First-principles data

We ran DFT (PBEsol) on wurtzite boron nitride and found that its atomic volume is 5.9 Å³/atom. In the lab, BN (F-43m) shows a volume of 5.91 Å³/atom (diffraction).